Calculated properties

Sc2Mo3O12 (Pbcn) by PBE0 -> bandgap calculated with the PBE0 hybrid functional 5.91 eV
ordered Mg0.5Hg0.5O (R-3m) by HSE -> enthalpy of formation -1.52 eV per atom
(10-10) Hf5Al3C surface (P6_3/mcm) by r²SCAN (remark: on (10−10), O next to Al and Hf, H to Hf) -> r2SCAN dissociative adsorption energy of H2O (adjacent fragments) -2.91 eV
PbMg7Hg4Zn4S16 (I-4) by r2SCANh -> cell volume per atom 23.2 Å³/atom
Bi2Mn2O7 (I-42d) by r²SCAN -> net spin moment 0.00 μB per atom
(100) ordered CdGeSb0.5P1.5 surface (C2) by r2SCAN+rVV10 -> surface energy σ 0.78 J/m^2
Ba2ZnGe2O7 (P-421m) by HSE -> calculated direct band gap 5.19 eV, calculated Eg^SOC 5.05 eV, density 5.06 g/cm3, energy relative to competing phases -20 meV atom⁻¹
Bi4O4Se3 (Amm2), aluminum-for-bismuth substitution by the study of a defect (r2SCAN, against HSE06's band edges) -> E_f(defect) at EF = (EV + EC)/2 for the most favorable chemical potentials 2.11 eV
SmFe4Al8 (I4/mmm) by r²SCAN (remark: 4f moments left out; the magnetic order is undecided) -> largest atom-resolved magnetic moment 2.05 μ_B, magnetization 0.44 T, magnitude of the spin polarisation of the Fermi-level density of states 43 %, magnetic energy difference ΔE = E_other − EFM (lowest-energy other order) 4 meV per magnetic atom
Ba2InO3F (P4/nmm) by an optimally tuned hybrid (PBE-based) -> optimally tuned αSR 22.7 %, quadratic spread of the Wannier function used to tune the functional 1.68 Å²
(11-20) Ca3MoO6 surface (R-3) by r2SCAN+rVV10 (remark: may be polar) -> surface energy σ 1.96 J/m^2
bixbyite In2O3 (Ia-3) by r²SCAN -> bulk elastic modulus 169 GPa; vs experiment: bulk modulus 184 GPa (powder, synchrotron XRD in diamond anvil cell at room temperature)
(110) Cu2MoO4 surface (Fddd) by r²SCAN -> surface energy σ 0.30 J/m^2
Cs8Sm7GaGe8Se32 (P1) by HSEsol (remark: 4f levels left out) -> calculated band-gap energy 2.28 eV
ordered Mg0.25Cd0.5Zn0.25S (I-42m) by r2SCAN+rVV10 -> bulk elastic modulus 66 GPa
Pb3SnTe4 (R-3m) by r2SCAN+rVV10 -> enthalpy of formation -0.44 eV per atom
Ho6Ni6In6H (P-6), no spin by r²SCAN -> density 9.51 g/cm3, DOS at EF 0.753 per eV per atom
chalcopyrite LiAlTe2 by r2SCAN+rVV10 (remark: another defect is cheaper) -> formation energy of the most stable exchange antisite pair 1.33 eV
(010) GdNiAl2 surface (Cmcm) by RPBE -> adsorption energy of atomic oxygen at the GGA-RPBE level -2.42 eV
YAgBi2 (P4/nmm), (102) surface by r²SCAN -> surface energy σ 0.61 J/m^2
pyrochlore Tm2Ti2O7 by r²SCAN -> enthalpy of formation -3.69 eV per atom
V6MnGa (Pm-3) by r²SCAN -> bulk elastic modulus 167 GPa
ordered Hg0.75Cd0.25Te (P-43m), sodium in an interstitial position by r2SCAN+rVV10 (remark: sensitive to the k-mesh) -> binding energy of an extra sodium atom to the host lattice 0.67 eV, voltage for inserting one sodium atom 0.67 V
La3Pd4Ga4 (Immm) by r²SCAN -> enthalpy of formation -0.86 eV per atom